MS0 predicts that SZr in F4̄3m has a volume of 23.7 Å³/atom. Experiment gives SZr (P4/nmm) a volume of 19.88 Å³/atom (diffraction).
PET-MAD-S 1.6+D3(BJ) (machine-learned potential) gives C₇H₇NO₃S in P1̄ a volume of 9.8 Å³/atom. Experiment gives C7H7NO3S (P-1) a volume of 10.10 Å³/atom (120 K, diffraction).
revTPSS predicts that INiO₆Rb in P312 (under 1.5 GPa) has a volume of 15.2 Å³/atom.
MACE-MPA-0 (machine-learned potential) predicts that CSc₂SnZn in P4/mmm has a bulk modulus of 84 GPa.
r²SCAN gives CaCd₂Cs₂Te₄ in C2/m a lattice constant a of 17.55 Å, a lattice constant b of 4.660 Å, a lattice constant c of 9.024 Å, a density of 4.931 g/cm³, a mean distance to the nearest neighbour of 3.104 Å and a β of the conventional cell of 108.2 °.
GGA-PBEsol gives CoNiSi₂Zr₂ in C2/m an elastic Debye temperature of 542.5 K.
r2SCAN+rVV10 gives ZrSnPtSe3Te3 in Cm a density of states within about 0.4 eV of the Fermi level of 0.186 states/eV per atom.
r²SCAN predicts that AlAuSe₄Si in I4̄ has a bulk modulus of 43 GPa.
r²SCAN predicts that AuCs₄O₂RbS in P4/mmm has a mean electron mass of 0.90 m_e.
r²SCAN predicts that IrMoO₆Ru in P3̄m1 (P3̄m1 configuration, 33% heteroatomic pairs) (remark: not the ground state) has a density of 9.185 g/cm³, a mean distance to the nearest neighbour of 2.085 Å, a lattice constant a of 3.488 Å and a lattice constant c of 16.65 Å.
GGA-PBEsol predicts that AgGa₂Mg₆ in P6̄2m has a volume of 19.5 Å³/atom.
HSE predicts that Zn2In2GaGe in P1 (-1.6% biaxial strain in the (001) plane) (remark: doubtful: this method may have relaxed the cell to another structure than the given one) has a density of states within about 0.2 eV of the Fermi level of 0.305 states/eV per atom, an energy relative to the unstrained cell of 3.491 meV/atom and a mean in-plane stress, positive in tension of -1.602 GPa.
r²SCAN predicts that Ga2BiSb in Pmm2 has an energy of formation of -0.12 eV/atom.
BEEF-vdW gives Ni₂TiZn in P4/mmm an energy of formation of -0.35 eV/atom.
MS2 gives Rb3CoH6 in Fm-3m (+1.2% biaxial strain in the (111) plane) a mean electron mass of 0.79 m_e.
GGA-PBEsol gives La2AsBi in P4/mmm a density of states within about 0.2 eV of the Fermi level of 0.116 states/eV per atom, a shear modulus (Hill average) of 34.48 GPa, a Young's modulus (Hill average) of 86.99 GPa, an elastic constant C11 of 104.4 GPa, an elastic constant C12 of 60.93 GPa and an elastic constant C13 of 16.55 GPa.
HSEsol gives AsGaInSb in Pmmn (remark: doubtful) a density of states within about 0.2 eV of the Fermi level of 0.288 states/eV per atom.
PBEsol+SOC predicts that Al₁₂Cr in Im3̄ has a density of states within about 0.4 eV of the Fermi level of 0.402 states/eV per atom.
MACE-MPA-0 (machine-learned potential) gives AsIn₅P₄ in R3̄m (remark: without LO-TO splitting) a top optical phonon of 237 cm-1.
HSE gives AlAs₂N₂Sb₃ in P3m1 (remark: doubtful: the cell is unstable against strain in DFT) an elastic constant C11 of 99.22 GPa, an elastic constant C12 of 31.81 GPa, an elastic constant C13 of 3.98 GPa, an elastic constant C33 of 10.03 GPa and an elastic constant C44 of -2.71 GPa.
HISS gives orthorhombic CuO₂Sr (under uniaxial strain of +2% in the [010] direction, other dimensions fixed) a net moment of 0.25 μB/atom.
rev-vdW-DF2 predicts that LaF2I in R-3m (+3% biaxial strain in the (0001) plane, other dimensions held) (remark: doubtful: two programs disagree under rev-vdW-DF2) has a calculated smallest direct gap of 3.278 eV.
r2SCAN+D3(BJ)-ATM predicts that Y4Ag4Se3STe4 in Pm has a hole mass (harmonic mean over directions) of 0.807 m_e.
GGA-PBEsol gives N₄Rb₂TiW in I4̄ (+2% isotropic strain within the (001) plane) a calculated smallest direct gap of 1.802 eV.